Calculated properties

- AgTlSnCl5F (P1): PBEsol aggregate shear-wave velocity V_S 1.018 km/s, Debye temperature derived from elastic moduli 113.3 K
- CdZn4Te5 (I-4m2): PET-MAD-S 1.6 (machine-learned potential) volume per atom 29.8 Å³ per atom
- VPt (P4/mmm), +2% biaxial strain parallel to (001): HSE06 volume per atom 14.2 Å³ per atom; vs experimental value: unstrained VPt (P4/mmm): volume = 14.08 Å³/atom (diffraction)
- Ta2CrIr (P4/mmm): HISS (remark: without LO-TO splitting) highest optical phonon frequency at Γ 310 cm^-1
- CaCuZn2 (R3m): PBEsol ΔH_f -0.18 eV per atom
- SrHg3Ga (I4mm), +1.5% uniaxial deformation along [100], cell otherwise fixed: HSE06 calculated bandgap energy 0.00 eV
- NbAl (Cm): BEEF-vdW D(E) averaged from about 0.2 eV below to about 0.2 eV above E_F 0.616 states/eV per atom
- HfZrCo2Cd (C2): LAK calculated bandgap energy 0.00 eV
- Be8Se7O (P3m1): PBEsol v_L (polycrystal) 6.126 km/s, aggregate shear-wave velocity V_S 3.615 km/s, Debye temperature derived from elastic moduli 479.1 K
- GeSi3 (I-42d): GFN1-xTB (tight binding) (remark: without LO-TO splitting) highest optical phonon frequency at Γ 437 cm^-1; vs experimental value: Si0.75Ge0.25 (diamond-type random alloy, Fd-3m): highest zone-centre phonon = 502 cm⁻¹ (film, 300 K, Raman scattering)
- ZrNb2ReS8 (P3m1): r²SCAN+SOC (remark: doubtful: the cells may be in different spin or electronic states, so their differences needn't come from the stated change) magnetization M 0.03 μB/atom
- ordered In0.25Al0.75P0.75As0.25 (Pmm2), +1.5% biaxial strain parallel to (001): PBEsol (remark: without LO-TO splitting) highest optical phonon frequency at Γ 426 cm^-1
- PbMg4TeS2Se2 (Cm): PBEsol+D3(BJ) (remark: doubtful: it includes the strain energy of another functional's geometry) energy relative to the composition-weighted average of PbMg4S3Se2 and PbMg4Te3Se2 in their C2/m forms 12.47 meV/atom
- Sb2O5 (antimony pentoxide) (Fdd2), -2% biaxial strain parallel to (001): r2SCAN (remark: doubtful: two programs disagree under PBEsol) ε_⊥ (normal to the (001) plane) 2.819 %
- AlB2 (aluminum diboride) (P6/mmm): PET-OMat-S (machine-learned potential) lowest ω_opt(Γ) (< 0 if imaginary) 292.6 cm^-1
- ZrMoSe4 (P-6m2): rVV10 c44 6.44 GPa, isotropic Poisson ratio (VRH) 0.312
- BaMgCu2 (R-3m): PET-OMat-S (machine-learned potential) ΔH_f -0.08 eV per atom
- GeO2 (I4/m): SevenNet-0+D3(BJ) (machine-learned potential) ΔH_f -1.69 eV per atom; vs experimental value: GeO2 (phase not stated): formation enthalpy = -538 kJ/mol (298 K)
- ordered In0.25Ga0.75Se0.875S0.125 (P3m1), +1% (0001) biaxial strain, out-of-plane dimension fixed: PET-MAD-S 1.6+D3(BJ) (machine-learned potential) (remark: without LO-TO splitting) highest optical phonon frequency at Γ 316 cm^-1
- SrSc2O4 (strontium scandate) (Ama2), +0.5% biaxial strain parallel to (010): rigid-ion Morse (force field) volume per atom 18.4 Å³ per atom
- KLi2Sb (R-3m): r²SCAN0 calculated bandgap energy 2.05 eV
- ordered PdIn0.75Ga0.25Sn (P-43m): r2SCAN volume per atom 21.6 Å³ per atom
- V2CuS4 (Imm2), under 10 GPa: HSEsol volume per atom 14.5 Å³ per atom
- RbAuC2 (P4/mmm): PBEsol calculated bandgap energy 1.91 eV
- Cs2HgFBr3 (Immm): r2SCAN density ρ 4.938 g/cm^3, average nearest-neighbour interatomic distance 2.879 angstrom, lattice parameter a 4.772 angstrom, unit cell dimension b 5.654 angstrom, c 18.07 angstrom, average F-site bond length (2 nearest neighbors) 2.386 angstrom
- Mg2LaHg2 (Fmmm): HSE06 D(E) averaged from about 0.4 eV below to about 0.4 eV above E_F 0.589 states/eV per atom, max. Γ phonon freq. (computed cell) 256.3 cm^-1
- Sc2CrAuC (P4/mmm), at 4 GPa: PBEsol+SOC magnetization M 0.37 μB/atom
- Nb (niobium) (Fddd), under 6 GPa: PBEsol D(E) averaged from about 0.2 eV below to about 0.2 eV above E_F 1.063 states/eV per atom, average electron speed at the Fermi level 5.854 10⁵ m/s
- Al2B3N5 (I-4m2), under 8 GPa: PET-MAD-S 1.6 (machine-learned potential) volume per atom 7.3 Å³ per atom
- HfRuCoP2 (I-4m2): r2SCAN D(E) averaged from about 0.2 eV below to about 0.2 eV above E_F 0.400 states/eV per atom, directionally averaged bare plasma frequency 4.671 eV, Drude ħω_p (ab-plane component) 3.975 eV, c-axis Drude plasma frequency 5.820 eV, mean ρ_0 × λ over crystal directions 12.71 10⁻¹⁶ Ω m², ρ_0λ within the basal plane 16.65 10⁻¹⁶ Ω m²
- Ta2Se (P4/nmm): rVV10 volume per atom 19.8 Å³ per atom; vs experimental value: volume = 18.67 Å³/atom (diffraction)
- Nb3RuCN2 (Imm2): PBEsol (remark: without LO-TO splitting) highest optical phonon frequency at Γ 700 cm^-1